DFT results

Cd2SnO4 (Pbam), Au substituting for Sn, 1 in 4 / HSE (remark: doubtful: the cell isn't fully relaxed) / theoretical max. energy gap near E_F: 0.806 eV / theoretical E_LUMO − E_HOMO: 0.806 eV / total magnetization of the cell: 1 Bohr magnetons / maximum local spin moment: 0.399 Bohr magnetons
Mg₂Cd₂SeTe₃ (C2), P incorporated on the Te sublattice (site 2 of 3), 1 of 12 replaced / GGA-PBEsol / theoretical max. energy gap near E_F: 1.083 eV / theoretical E_LUMO − E_HOMO: 0.000 eV
wolframite-type ScTaO₄ / PBE0 / theoretical max. energy gap near E_F: 6.603 eV / theoretical E_LUMO − E_HOMO: 6.603 eV
MgAs₂ (I4₁22) / HSE03 / theoretical max. energy gap near E_F: 1.339 eV / theoretical E_LUMO − E_HOMO: 1.339 eV
Ag2BiInS4 (Pmn21), Sn substituting for In, 1 in 4 / r²SCAN+rVV10 / theoretical max. energy gap near E_F: 0.700 eV / theoretical E_LUMO − E_HOMO: 0.000 eV
thortveitite-type Sc₂Si₂O₇, K incorporated on the Sc sublattice, 1 of 6 replaced / DD-r²SCANH / theoretical max. energy gap near E_F: 5.677 eV / total magnetization of the cell: 2 Bohr magnetons / maximum local spin moment: 0.335 Bohr magnetons
Sr₃Sc₄O₉ (R3) / HSE / theoretical max. energy gap near E_F: 5.069 eV / theoretical E_LUMO − E_HOMO: 5.069 eV
Ba₂LaTaO₆ (R3̄), Lu incorporated on the Ta sublattice, 1 of 4 replaced / optB88-vdW (remark: doubtful: the moment doesn't fit the electron count, so bands are partly filled on this k-mesh) / theoretical max. energy gap near E_F: 3.413 eV / theoretical E_LUMO − E_HOMO: 0.000 eV
scheelite LuVO₄ / BEEF-vdW / theoretical max. energy gap near E_F: 2.725 eV / theoretical E_LUMO − E_HOMO: 2.725 eV [experiment: LuVO4 (I41/amd): band gap = 3.79 eV (normal-incidence reflectance maximum)]
Sr₂MgTeO₆ (C2/m), Se incorporated on the O sublattice (5-fold site), 1 of 24 replaced / HSE / theoretical max. energy gap near E_F: 3.691 eV / theoretical E_LUMO − E_HOMO: 3.691 eV
TiS₂ (I4₁/amd), Sn incorporated on the Ti sublattice, 1 of 8 replaced / HSE / theoretical max. energy gap near E_F: 0.476 eV / theoretical E_LUMO − E_HOMO: 0.476 eV [experiment: undoped TiS2 (C6, P-3m1): optical gap = 0.7 eV (298 K, Ti1+xS2, x near 0)]
CuZn3InS5 (P1) / HSE / theoretical max. energy gap near E_F: 2.232 eV / theoretical E_LUMO − E_HOMO: 2.232 eV
Ga4AlAs4Sb (R3m), neutral Ga vacancy (site 1 of 4), 30-atom cell / HSE / theoretical max. energy gap near E_F: 0.226 eV / theoretical E_LUMO − E_HOMO: 0.000 eV
MgZnSe₂ (P3m1) / HSE06+D3(BJ) / theoretical max. energy gap near E_F: 2.761 eV / theoretical E_LUMO − E_HOMO: 2.761 eV
β-CoSO₄ / HSE (remark: not the ground state) / theoretical max. energy gap near E_F: 4.807 eV / theoretical E_LUMO − E_HOMO: 4.807 eV / maximum local spin moment: 2.698 Bohr magnetons [experiment: ordered moment = 3.22 μB (for Co, 4.2 K, neutron diffraction)]
SrMg₂Ti₂O₇ (Imm2) / HSE / theoretical max. energy gap near E_F: 3.767 eV / theoretical E_LUMO − E_HOMO: 3.767 eV
KHO (P21/c), neutral Cu interstitial, 24-atom cell / HSE / theoretical max. energy gap near E_F: 1.631 eV / theoretical E_LUMO − E_HOMO: 1.008 eV / total magnetization of the cell: 1 Bohr magnetons / maximum local spin moment: 0.109 Bohr magnetons
YGe₂TaO₈ (I4̄), neutral Ge vacancy (site 2 of 2), 24-atom simulation cell / HSE / theoretical max. energy gap near E_F: 2.373 eV / theoretical E_LUMO − E_HOMO: 2.373 eV / total magnetization of the cell: 4 Bohr magnetons / maximum local spin moment: 0.715 Bohr magnetons
hexagonal InGaO3 (P63/mmc) / DD-r²SCANH / theoretical max. energy gap near E_F: 4.362 eV / theoretical E_LUMO − E_HOMO: 4.362 eV [experiment: InGaO3 (β-Ga2O3 type, C2/m): band gap = 3.3 eV (approximate)]
polar orthorhombic ZrO₂, Ba incorporated on the Zr sublattice, 1 of 16 replaced / DFT-LDA / theoretical max. energy gap near E_F: 3.375 eV / theoretical E_LUMO − E_HOMO: 3.375 eV [experiment: undoped ZrO2 (P21/c): band gap = 5.5 eV]
MgCu₂SnTe₄ (I4̄2m), In incorporated on the Sn sublattice, 1 of 4 replaced / HSE / theoretical max. energy gap near E_F: 0.801 eV / theoretical E_LUMO − E_HOMO: 0.000 eV
ScAg3As2O7N (P1), middle pair / HSE / theoretical max. energy gap near E_F: 1.306 eV / theoretical E_LUMO − E_HOMO: 1.306 eV
GaAl₅N₆ (P3m1), neutral N vacancy (site 4 of 6), 48-atom simulation cell / HSEsol (remark: doubtful) / theoretical max. energy gap near E_F: 2.864 eV / total magnetization of the cell: 0.500 Bohr magnetons / maximum local spin moment: 0.039 Bohr magnetons
L-Mg₂NF, P incorporated on the N sublattice, 1 of 10 replaced / r²SCANh / theoretical max. energy gap near E_F: 3.303 eV / theoretical E_LUMO − E_HOMO: 3.303 eV